DFT results

Task: estimate the r2SCAN result for cubic CoPt3 (space group Pm-3m).
Answer: total magnetic moment per atom 0.77 Bohr magnetons per atom
Experimentally, it has a saturation moment per atom of 0.7 μB.

Q: What does r2SCAN give for a tetragonal YMn2Ge2(104) slab (space group I4/mmm)?
A: The surface energy σ is 1.18 J/m2.

Q: What does r2SCAN give for orthorhombic Sr2IrAl (space group Amm2)?
A: The calculated band-gap energy is 0.00 eV.

Q: What does HSE06 give for orthorhombic In4SnTe7 (space group Pmn21)?
A: The calculated band-gap energy is 1.53 eV.

Task: estimate the r2SCAN result for a tetragonal ZrNiAu(211) slab (space group I4mm) (NM calculation).
Answer: surface energy σ 1.85 J/m2

Task: estimate the r2SCAN result for a tetragonal Pt4Si(111) slab (space group P4/nmm).
Answer: electron work function 5.21 eV

Task: estimate the r2SCAN result for TlCaHfF7 (space group Cmcm).
Answer: total magnetic moment per atom 0.00 Bohr magnetons per atom

Task: estimate the the learned potential PET-OMATPES (at r2SCAN+rVV10's structures) result for B2 TiBe.
Answer: energy of formation ΔEf from a machine-learned interatomic potential -0.173 eV per atom, ML-potential energy above hull E_hull (own composition excluded from the hull) 23 meV per atom and MLIP pressure at the DFT cell 0.8 GPa

Q: What does HSE06 give for monoclinic Cs3(SeH)Se (space group P21/c)?
A: The calculated band-gap energy is 2.51 eV.

Task: estimate the r2SCAN result for tetragonal Ru3Ir5 (space group I-4m2).
Answer: density 18.84 g/cm³, E_compound − E_competing phases 9 meV per atom, atomisation energy per atom 6.83 eV per atom and Fermi-level density of states 0.88 per eV per atom

Task: estimate the r2SCAN result for MnIr5 (space group Cmmm).
Answer: heat of formation -0.16 eV per atom

Task: estimate the r2SCAN result for schafarzikite-type MgSb2O4.
Answer: ε_STH − ε_VBM 0.93 eV and energy gain upon hole self-trapping 0.184 eV

Q: What does RPA, on RPBE's structures give for a rhombohedral TiNbC2(10-14) slab (space group R-3m)?
A: The RPA adsorption energy of CO is 0.05 eV.

Task: estimate the r2SCAN+rVV10 result for tetragonal SrAcBi6 (space group P4/mmm).
Answer: density 10.16 g/cm³, E_compound − E_competing phases 21 meV per atom, atomisation energy per atom 3.21 eV per atom and Fermi-level density of states 0.46 per eV per atom

Task: estimate the r2SCAN, against HSE06's band edges result for interstitial H in orthorhombic CaTiO3 (space group Pnma).
Answer: ΔE_form(H_i, q = +1, EF = E_VBM) for a H2 gas reservoir -1.76 eV

Q: What does r2SCAN give for monoclinic Fe5CoAl6 (space group P2/m)?
A: The minimum swap energy ΔE_swap over pairs of unlike atoms is 0.09 eV.